Calculated properties

With r2SCAN meta-GGA, we obtain for Sr2NiWO6 (I4/m) a maximum atomic magnetic moment μ_max of 1.66 μ_B, a volume magnetization μ0M of 0.00 T and a ferromagnetic stabilization energy relative to the lowest competing magnetic order of -24 meV per magnetic atom. Measurements on it find an ordered moment of 1.9 μB (for Ni, give or take 0.2, at 1.5 K, by neutron diffraction, on a powder).
With DFT (PBE), we obtain for GaTa₄P₄Te₄ (No. 216) a maximum atomic magnetic moment μ_max of 0.22 μ_B, a volume magnetization μ0M of 0.00 T, an absolute DOS spin polarization at EF of 0.0 % and a ferromagnetic stabilization energy relative to the lowest competing magnetic order of -3 meV per magnetic atom.
Calculations on MnCl₃ (No. 12) with r²SCAN+rVV10 yield a maximum atomic magnetic moment μ_max of 3.56 μ_B, a volume magnetization μ0M of 0.00 T and a ferromagnetic stabilization energy relative to the lowest competing magnetic order of -33 meV per magnetic atom.
With r²SCAN+rVV10, we obtain for Mn₂SeS (No. 59) a maximum atomic magnetic moment μ_max of 4.23 μ_B, a volume magnetization μ0M of 0.00 T and a ferromagnetic stabilization energy relative to the lowest competing magnetic order of -213 meV per magnetic atom.
Calculations on LaFe12B6 (R-3m) with r2SCAN meta-GGA yield a maximum atomic magnetic moment μ_max of 2.58 μ_B, a volume magnetization μ0M of 1.48 T, an absolute DOS spin polarization at EF of 33 % and a ferromagnetic stabilization energy relative to the lowest competing magnetic order of 81 meV per magnetic atom. In the lab, it shows an ordered moment of 0.43 μB (for Fe, neutron diffraction).
With r2SCAN meta-GGA, we obtain for MgIrO₃ (No. 148) (remark: the magnetic order is undecided) a maximum atomic magnetic moment μ_max of 0.52 μ_B, a volume magnetization μ0M of 0.22 T, an absolute DOS spin polarization at EF of 100 % and a ferromagnetic stabilization energy relative to the lowest competing magnetic order of 1 meV per magnetic atom.
Calculations on LuCuB₅O₁₀ (No. 72) with r2SCAN meta-GGA (remark: the magnetic order is undecided) yield a maximum atomic magnetic moment μ_max of 0.71 μ_B, a volume magnetization μ0M of 0.07 T and a ferromagnetic stabilization energy relative to the lowest competing magnetic order of 0.0 meV per magnetic atom.
With r2SCAN meta-GGA, we obtain for La₂NiCoO₆ (No. 14) a maximum atomic magnetic moment μ_max of 0.92 μ_B, a volume magnetization μ0M of 0.10 T and an absolute DOS spin polarization at EF of 76 %.